K2Mg(CO3)2 in Cm by r²SCAN → E_f -1.99 eV atom⁻¹
Cu2MoI2Cl3 in Amm2 by r²SCAN+rVV10 → E_f -0.70 eV atom⁻¹
SrCa in Fd-3m by r²SCAN → crystallographic density Dx 2.14 g/cm3, energy relative to competing phases 28 meV per atom, cohesive energy per atom 1.91 eV atom⁻¹, density of states at the Fermi level 0.89 per eV per atom
La3GdO4Cl4 in Pmm2 by r²SCAN → net spin moment 0.00 μB per atom
SrOs2O6 (strontium osmium oxide) in C2/m by r²SCAN linear response → linear-response Curie–Weiss temperature ΘCW -992 K
Ag2CuV2F14 (silver copper vanadium fluoride) in P2_1 by r²SCAN+U+rVV10 → crystallographic density Dx 4.49 g/cm3, energy relative to competing phases 19 meV per atom
KScPtSn in F-43m by r²SCAN → average volume per atom 20.6 Å3/atom
Fe2CuSi (iron copper silicide) in F-43m by r²SCAN → crystallographic density Dx 7.33 g/cm3, energy relative to competing phases 100 meV per atom, cohesive energy per atom 4.54 eV atom⁻¹, density of states at the Fermi level 0.42 per eV per atom
Zr2Ir7Ge (zirconium iridium germanide) in I4/mmm by PBE → average volume per atom 15.5 Å3/atom
BaPoTeO6 in P-6c2 by r²SCAN → net spin moment 0.00 μB per atom
ZrCoGa intermetallic in P-62m by r²SCAN → compression modulus 144 GPa
SrCrTeO6 in Cc by r²SCAN+U → net spin moment 0.00 μB per atom
KVO3 (potassium vanadium oxide) in R-3 by r²SCAN → average volume per atom 18.3 Å3/atom; vs observed: KVO3 (Pbcm): volume = 15.87 Å³/atom (diffraction)
Eu2PH2 in P-3m1 by r²SCAN → crystallographic density Dx 5.74 g/cm3, energy relative to competing phases 41 meV per atom, cohesive energy per atom 3.40 eV atom⁻¹, density of states at the Fermi level 1.40 per eV per atom
AgInSn2S6 (silver indium tin sulfide) in C2/m by r²SCAN → E_f -0.52 eV atom⁻¹
LaOBr in P4/nmm by HSE06 → net spin moment 0.00 μB per atom
Mg2TiO4 (magnesium titanium oxide) in Pbam by r²SCAN → crystallographic density Dx 3.74 g/cm3, energy relative to competing phases 67 meV per atom, cohesive energy per atom 5.88 eV atom⁻¹; vs observed: Mg2TiO4 (Fd-3m): density = 3.52 g/cm³ (single crystal, synthetic octahedral crystals, specific gravity)
BaRhPt3Au intermetallic in P-6m2 by r²SCAN → net spin moment 0.00 μB per atom
AuW2S4Br in Pmc2_1 by r²SCAN+rVV10 → E_f -0.68 eV atom⁻¹
Sn5Sb2Te8 in R-3m by r²SCAN+rVV10 → net spin moment 0.00 μB per atom
AgCrZrSe4 (silver chromium zirconium selenide) in Imma by r²SCAN → computed bandgap energy 0.58 eV
Pt3Hg2Zn intermetallic in P4/mmm, no spin by r²SCAN → E_f -0.22 eV atom⁻¹
CrZnAl2 in I4/mmm by r²SCAN → average volume per atom 14.6 Å3/atom
CoF2·2H2O in C2/m by r²SCAN+rVV10 → crystallographic density Dx 3.04 g/cm3, cohesive energy per atom 3.89 eV atom⁻¹
LiMnMo2O8 (lithium manganese molybdenum oxide) in P-1 by r²SCAN+U → average volume per atom 13.1 Å3/atom
ZrBi intermetallic in P6_3/mmc by r²SCAN → crystallographic density Dx 9.10 g/cm3, energy relative to competing phases 45 meV per atom, cohesive energy per atom 4.42 eV atom⁻¹, density of states at the Fermi level 0.58 per eV per atom
rocksalt LaAs in Fm-3m by PBE → crystallographic density Dx 5.98 g/cm3, energy relative to competing phases -318 meV per atom, cohesive energy per atom 5.17 eV atom⁻¹, density of states at the Fermi level 0.06 per eV per atom; vs observed: cohesive energy = 1039 kJ/mol (heats of formation)
Na2FeCrS4 in P2/m by r²SCAN → energy gain of the FM state over the most stable alternative spin configuration -60 meV per magnetic atom
YCo2Si2 in I4/mmm by PBE → average volume per atom 14.7 Å3/atom
Cs2LuAlO4 (cesium lutetium aluminum oxide) in I-4 by HSE06 → computed bandgap energy 5.05 eV
PdI2Br2 in Pbam by rev-vdW-DF2 → E_f -0.19 eV atom⁻¹
Ta3VO6 (tantalum vanadium oxide) in R-3 by PBE → computed bandgap energy 0.00 eV